First-principles data

At the rVV10 level, cubic CuRh (Pm3̄m, cubic) shows a V/N of 13.5 Å^3/atom.
At the PBEsol level, monoclinic HgNa₂Br₃Cl (Cm, monoclinic) shows a V/N of 28.8 Å^3/atom.
According to r2SCAN, tetragonal BiY₂O₂ (I4/mmm, tetragonal) has a V/N of 20.2 Å^3/atom.
According to optB88-vdW, hexagonal Mo₄GeC₂Sb (P6̄m2, hexagonal) has a V/N of 14.3 Å^3/atom.
According to HSE06, eta-manganese(II) nitride has a V/N of 11.3 Å^3/atom.
According to PBE0, rhombohedral AlIn₅N₆ (R3, rhombohedral) has a V/N of 14.5 Å^3/atom.
At the HSE06 level, trigonal ordered AlP₀.₅Sb₀.₅ (P3m1, trigonal) ((0001) in-plane biaxial strain of +1%) shows a V/N of 25.0 Å^3/atom.
At the PBEsol+D3(BJ) level, Ba4AsP11 (P1) shows a V/N of 23.4 Å^3/atom.
According to r2SCAN, orthorhombic PtSr₂O₄ (Cmmm, orthorhombic) has a V/N of 16.9 Å^3/atom.
According to OFR2, tetragonal CdCu₂Sr₂O₂S₂ (I4/mmm, tetragonal) has a V/N of 16.8 Å^3/atom.
According to r2SCAN+D3(BJ)-ATM, Cs2NaLi3F6 (C2) has a V/N of 14.2 Å^3/atom.
According to PET-MAD-S 1.6+D3(BJ) (machine-learned potential), β-cristobalite silica (I4̄2d, tetragonal) ((100) in-plane biaxial strain of +4.5%) has a V/N of 16.1 Å^3/atom. Experiment gives unstrained SiO2 (P3221) a volume of 13.03 Å³/atom (diffraction).